First-principles data

Formula & Symmetry & System & Method & Mean atomic volume [Å3/atom] & observed \\
\hline
Cd5SSe2Te2 & R3m & -4.5% biaxial strain in the (0001) plane & DFT (PBE) & 29.8 & - \\
AlB3N4 & P-6m2 & - & rev-vdW-DF2 & 10.7 & - \\
forsterite (Mg2SiO4) & Pnma & at 5 GPa & r2SCAN meta-GGA & 9.9 & Mg2SiO4 (Pnma) at ambient pressure: volume 10.34 Å³/atom (diffraction) \\
Ta3AlC2 & P63/mmc & +2.4% biaxial strain in the (0001) plane & r2SCAN meta-GGA & 13.6 & unstrained Ta3AlC2 (P63/mmc): volume 13.18 Å³/atom (293 K, diffraction) \\